- CdMg2S3 (Fdd2): r2SCAN meta-GGA formation enthalpy -1.4 eV atom⁻¹
- In31SbN32 (Pm-3m): r2SCANh formation enthalpy 0.1 eV atom⁻¹
- In15Ag16AsSe16S16 (C2): r2SCAN meta-GGA formation enthalpy -0.5 eV atom⁻¹
- GaCrO3 (R-3): r2SCAN meta-GGA formation enthalpy -2.2 eV atom⁻¹
- Co4Cu3CaO12 (Im-3): r2SCAN meta-GGA formation enthalpy -1.3 eV atom⁻¹
- MgGeP2 (P-4m2), ISPIN = 1: r2SCAN meta-GGA formation enthalpy -0.3 eV atom⁻¹
- Sn4SI6 (C2/m): r2SCAN+rVV10 formation enthalpy -0.5 eV atom⁻¹
- RuIr2 (P-3m1): r2SCAN meta-GGA formation enthalpy 0.0 eV atom⁻¹
- CrB-type CaSi: r2SCAN meta-GGA formation enthalpy -0.6 eV atom⁻¹; vs measured: formation enthalpy = -99.21 kJ/mol (powder, 298 K, Knudsen effusion mass spectrometry and microbalance)
- Be8CrSi7As12P4 (P1): r2SCAN meta-GGA formation enthalpy -0.3 eV atom⁻¹
- face-centered cubic Rb: r2SCAN+rVV10 formation enthalpy 0.0 eV atom⁻¹
- PtS (P42/m): r2SCAN meta-GGA formation enthalpy -0.5 eV atom⁻¹; vs measured: PtS (cooperite, P42/mmc): formation enthalpy = -82.43 kJ/mol (298.15 K)
- MoZnSr2O6 (P21/c): r2SCAN+rVV10 formation enthalpy -2.7 eV atom⁻¹
- AlK3Te3 (P21/c): r2SCAN meta-GGA formation enthalpy -1.1 eV atom⁻¹
- Ni2Ba2Si (R-3m): r2SCAN+rVV10 formation enthalpy -0.4 eV atom⁻¹
- Co8Si (I4/mmm): r2SCAN meta-GGA formation enthalpy -0.1 eV atom⁻¹
- Er2CuGe6 (Amm2): r2SCAN meta-GGA formation enthalpy -0.4 eV atom⁻¹
- Ta2Bi2CaO9 (Cmc21): HSEsol formation enthalpy -2.5 eV atom⁻¹
- Sr4HfSn5O16 (Cm): r2SCANh formation enthalpy -2.4 eV atom⁻¹
- Zn2PN3 (Cmc21): HSE06 hybrid DFT formation enthalpy -0.5 eV atom⁻¹
- ZrRuSb (F-43m): DFT (PBEsol) formation enthalpy -0.6 eV atom⁻¹
- Sc3CP (Cmcm): r2SCAN meta-GGA formation enthalpy -1.1 eV atom⁻¹
- Mn2Te3O8 (C2/c): r2SCAN+U formation enthalpy -1.5 eV atom⁻¹
- LiAg7Zn16Al8O32 (I-42m): r2SCANh formation enthalpy -1.9 eV atom⁻¹
- BaPt (P63/mmc): DFT (PBEsol) formation enthalpy -0.7 eV atom⁻¹
- Rb2Hf3Te6 (C2/m): DFT (PBEsol) formation enthalpy -0.9 eV atom⁻¹
- MgSc2O (P63/mmc): r2SCAN+rVV10 formation enthalpy -1.6 eV atom⁻¹
- PtBiAgS2 (Cmc21): r2SCAN meta-GGA formation enthalpy -0.3 eV atom⁻¹
- Cu4PdGd (F-43m): r2SCAN meta-GGA formation enthalpy -0.3 eV atom⁻¹
- Ta3O6N (Cm): r2SCAN+rVV10 formation enthalpy -2.8 eV atom⁻¹
- HfN (P63/mmc): r2SCAN meta-GGA formation enthalpy -1.9 eV atom⁻¹; vs measured: HfN (cubic, Fm-3m): formation enthalpy = -88.24 kcal/mol
- ordered Mg0.25Zn0.75Te (I-42m): HSE06 hybrid DFT formation enthalpy -0.7 eV atom⁻¹